We ran HSE06 on Ba3LaFe2O9 (P-3m1) and found that its mean density of states in a window of roughly ±0.4 eV centred on EF is 0.117 states/eV per atom, its spin polarization P close to the Fermi level is 99.89 % and its largest atomic spin magnetic moment is 3.341 μ_B.
Experiment gives CdSnAs2 (I-42d) a band gap of 0.26 eV (chalcopyrite, 298 K). When chalcopyrite CdSnAs2 (I-42d) is calculated with HSE06, the calculated width of the largest electronic gap close to EF is 0.209 eV and the calculated HOMO-LUMO energy gap ΔEHL is 0.209 eV.
We ran HSE06 on a nanosheet of ordered Sn0.5Ge0.5Se (P2_1/m) (1 monolayer) and found that its CBM depth below vacuum is 3.22 eV.
We ran mBEEF on the (11-20) NiSnSb2 surface (P3m1) (film 8.2 angstroms in thickness) and found that its work function is 4.44 eV.
We ran PET-MAD-S 1.6 (machine-learned potential) on neutral antisite palladium on the magnesium sublattice (next to 7 Mg and 7 Pd) in Mg4Pd3 (R-3) (28-atom supercell, Mg-rich conditions) and found that its E_form is 1.78 eV.
We ran PBEsol on a neutral calcium-site vacancy in CaPd3S4 (Pm-3n) (32 atoms per supercell) (remark: doubtful: the moment doesn't fit the electron count, so bands are partly filled on this k-mesh) and found that its M_tot per cell is 1.333 μ_B and its largest atomic spin magnetic moment is 0.070 μ_B.
We ran PET-OMat-S (machine-learned potential) on a neutral indium-site vacancy (site 2 of 8) in In8N5P3 (Pm) (32-atom cell, μi = μi(pure element)) (remark: doubtful: a label or description may not fit the structure that was computed) and found that its E_form is 2.65 eV.
In experiments on undoped K2Bi8Se13 (phase not stated), the band gap is 0.76 eV. We ran rev-vdW-DF2 on antimony on the bismuth site (site 2 of 4) in alpha-K2Bi8Se13 (1 out of 16) and found that its calculated width of the largest electronic gap close to EF is 0.675 eV and its calculated HOMO-LUMO energy gap ΔEHL is 0.675 eV.
When the (110) CsCl-type caesium hydride surface (film 7.9 angstroms in thickness) is calculated with vdW-DF-C09, the surface energy per unit area is 0.35 J m⁻².
When neutral antisite silver on the bismuth sublattice in Cs4Ag2PBi (Amm2) (32-atom cell, μi = μi(pure element)) is calculated with HSE06 (remark: doubtful: it includes the strain energy of another functional's geometry), the E_form is 2.63 eV.
When the (001) Ta3Au2 surface (I4/mmm) (film 15.2 angstroms in thickness) is calculated with r2SCAN, the average distance from each atom to its closest neighbor is 2.832 angstrom, the film thickness (nucleus to nucleus) is 13.78 angstrom and the shortest interatomic distance d_min is 2.828 angstrom.
When a neutral gold-site vacancy (11-fold site) in Au7Ag2In2 (C2/m) (33 atoms per supercell) is calculated with PBEsol, the mean density of states in a window of roughly ±0.4 eV centred on EF is 0.318 states/eV per atom.
We ran PBEsol on AgCuAlGaSe4 (Pm) and found that its atomic volume is 22.8 A^3/atom.
When InBi (P4/nmm) is measured, the volume is 29.88 Å³/atom (diffraction). We ran LDA on indium monobismuthide (InBi) (I4/m) and found that its atomic volume is 28.7 A^3/atom.
When a neutral phosphorus-site vacancy (next to 2 Al and 2 In) in In2AlP3 (C222_1) (24-atom cell, μi = μi(pure element)) is calculated with optB88-vdW (remark: doubtful: it includes the strain energy of another functional's geometry), the E_form is 2.85 eV.
When Co6Ge2Si (P-62m) is calculated with WC, the net magnetic moment μ is 0.60 μB per atom.